Q: What does vdW-DF3-opt1 give for lanthanum incorporated on the yttrium sublattice (La(Y)) in tetragonal Y4ScSe4 (I4/m, no. 87) (sublattice concentration 1/16)?
A: The D(E) averaged from about 0.4 eV below to about 0.4 eV above EF is 0.671 states/eV per atom.

Task: estimate the DFT-HSE06 result for tetragonal Nb5Mn4Ru(110) (P4/mmm, no. 123) (film 4.3 angstroms in thickness).
Answer: total magnetic moment per atom 0.65 μB/atom

Q: What does DFT-HSE06 give for rhombohedral YScCSe(11-20) (R3m, no. 160) (film 7.1 angstroms in thickness)?
A: The E_vac − E_VBM is 4.27 eV.

Task: estimate the DFT-PBEsol result for a neutral lutetium-site vacancy (V(Lu)) (20-fold site) in hexagonal LuFe4B (P6/mmm, no. 191) (36-atom simulation cell, with respect to the elemental phases).
Answer: defect formation enthalpy ΔHf 5.26 eV

Q: What does DFT-PBEsol give for tetragonal Hf2IrSi2 (P4/mbm, no. 127)?
A: The enthalpy of formation is -1.05 eV atom⁻¹.

Q: What does optB88-vdW give for monoclinic Sn3Ge3Se2S2Te2 (Cm, no. 8) (remark: doubtful: it includes the strain energy of another functional's geometry)?
A: The enthalpy of formation is -0.34 eV atom⁻¹.

Q: What does DFT-PBEsol give for zinc incorporated on the indium sublattice (Zn(In)) (site 2 of 2) in hexagonal CoIn (P6/mmm, no. 191) (sublattice concentration 1/18)?
A: The lattice parameter a is 5.154 Å, the length of lattice vector c is 4.327 Å, the ⟨d⟩ from the doped site to its 6 NNs is 2.571 Å and the change in cell volume per atom is -0.901 %.

Q: What does PET-OMAD-S (machine-learned potential) give for Hg substituting for Ga in Mg5GaSn (P4/mmm) (1 in 8)?
A: The ΔE_sub is -0.41 eV.

Task: estimate the MACE-MPA-0 (machine-learned potential) result for sulfur incorporated on the oxygen sublattice (S(O)) in tetragonal SrCu2O4 (I41/a, no. 88) (sublattice concentration 1/16).
Answer: ΔE_sub 2.08 eV

Task: estimate the DFT-HSE06 result for Zn6S3SeTe2 (P1).
Answer: theoretical largest energy gap near the Fermi level 1.878 eV and theoretical electronic gap between occupied and empty levels 1.878 eV

Q: What does mBEEF give for a neutral native barium interstitial (Ba(i)) in tetragonal Ba2Mg3AlGe4 (P-4m2, no. 115) (30-atom host supercell)?
A: The D(E) averaged from about 0.4 eV below to about 0.4 eV above EF is 0.199 states/eV per atom.

Q: What does r2SCAN+rVV10 give for vanadium incorporated on the chromium sublattice in monoclinic CrO2F2 (P21/c, no. 14) (sublattice concentration 1/8)?
A: The net spin magnetization integrated over the cell is 1 μB and the maximum local spin moment is 0.619 μB.

Task: estimate the DFT-HSE06 result for tetragonal Na4InBr5 (I4/m, no. 87).
Answer: lattice parameter a 9.723 Å, length of lattice vector c 6.221 Å, ρ 3.424 g/cc, ⟨dNN⟩ 2.968 Å and minimum interatomic distance 2.933 Å

Q: What does DFT-PBEsol give for rhombohedral LaFeSi2(11-20) (R-3m, no. 166) (film 7.8 angstroms in thickness) (remark: doubtful)?
A: The total magnetic moment per atom is 0.18 μB/atom.

Task: estimate the r2SCAN+D3(BJ) result for a nanosheet of trigonal ordered GaTe0.5Se0.5 (P3m1, no. 156) (2 ML) (remark: doubtful).
Answer: E_vac − E_VBM 5.02 eV

Q: What does rev-vdW-DF2 give for lead incorporated on the titanium sublattice (Pb(Ti)) in LN-type ZnTiO3 (sublattice concentration 1/8) (remark: doubtful: it includes the strain energy of another functional's geometry)?
A: The ΔE_sub is 7.30 eV.

Task: estimate the DFT-PBEsol result for Ti4MoCo3 (P4/mmm).
Answer: enthalpy of formation -0.34 eV atom⁻¹

Task: estimate the r2SCAN+rVV10 result for germanium incorporated on the aluminum sublattice (Ge(Al)) in orthorhombic Ga3AlNP3 (Pmm2, no. 25) (sublattice concentration 1/4).
Answer: ΔE_sub 2.00 eV

Q: What does rev-vdW-DF2 give for orthorhombic IrCuAl2(110) (Cmme, no. 67) (film 4.3 angstroms in thickness)?
A: The theoretical VBM–CBM gap is 0.00 eV.

Task: estimate the DFT-r2SCAN result for a neutral C vacancy (site 1 of 4) in Ti5V3C4 (Cm) (36-atom cell).
Answer: average outward displacement of the defect's nearest neighbors -0.012 Å and largest host-atom relaxation distance 0.238 Å

Q: What does DFT-HSE06 give for tetragonal W4Mn(100) (I4/m, no. 87) (film 6.9 angstroms in thickness)?
A: The total magnetic moment per atom is 0.69 μB/atom.

Q: What does DFT-HSE06 give for chlorine incorporated on the tellurium sublattice (Cl(Te)) in orthorhombic ordered SnS0.5Te0.5 (Pmc21, no. 26) (sublattice concentration 1/8)?
A: The theoretical largest energy gap near the Fermi level is 0.241 eV and the theoretical electronic gap between occupied and empty levels is 0.000 eV.

Task: estimate the DFT-HSE06 result for tetragonal Sc2PdCu2(100) (I4/mmm, no. 139) (film 9.9 angstroms in thickness).
Answer: workfunction 3.71 eV

Task: estimate the DFT-r2SCAN result for monoclinic Zn2Ge3O8 (C2/m, no. 12).
Answer: mean atomic volume 10.4 Å^3/atom
As measured, Zn2Ge3O8 (P4332) has a volume of 10.65 Å³/atom (diffraction).

Task: estimate the r2SCAN+rVV10 result for the neutral carbon interstitial (C(i)) in hexagonal Hf10In3Sb3 (P-62m, no. 189) (32-atom host supercell).
Answer: D(E) averaged from about 0.4 eV below to about 0.4 eV above EF 0.542 states/eV per atom

Task: estimate the DFT-PBEsol result for cubic CdPo(110) (F-43m, no. 216) (film 11.8 angstroms in thickness).
Answer: E_vac − E_VBM 4.82 eV

Task: estimate the DFT-HSE06 result for the (110) surface of TaFe4Al3 (P4/mmm) (4.1 Å film).
Answer: theoretical VBM–CBM gap 0.00 eV

Task: estimate the DFT-r2SCAN result for aluminum incorporated on the mercury sublattice (Al(Hg)) (site 3 of 3) in trigonal MgCd4Hg3S8 (P3m1, no. 156) (sublattice concentration 1/9).
Answer: lattice parameter a 4.155 Å, length of lattice vector c 26.93 Å, ⟨d⟩ from the doped site to its 4 NNs 2.285 Å and change in cell volume per atom -0.542 %

Task: estimate the SOGGA11 result for arsenic incorporated on the silicon sublattice (As(Si)) in wurtzite-stannite Cu2HgSiS4 (sublattice concentration 1/4) (remark: doubtful: it includes the strain energy of another functional's geometry).
Answer: ΔE_sub 2.74 eV

Q: What does DFT-PBEsol give for a (11-20) film of Mo2C (about 10 Å thick)?
A: The workfunction is 4.13 eV.

Q: What does DFT-r2SCAN give for copper incorporated on the silver sublattice (Cu(Ag)) in cubic HfCo4Ag (F-43m, no. 216) (sublattice concentration 1/4)?
A: The ΔE_sub is -0.18 eV.

Q: What does DFT (LDA) give for rhombohedral InSbTe2 (R-3m, no. 166)?
A: The C33 is 55.40 GPa, the C44 is 45.47 GPa and the isotropic Poisson ratio (VRH) is 0.262.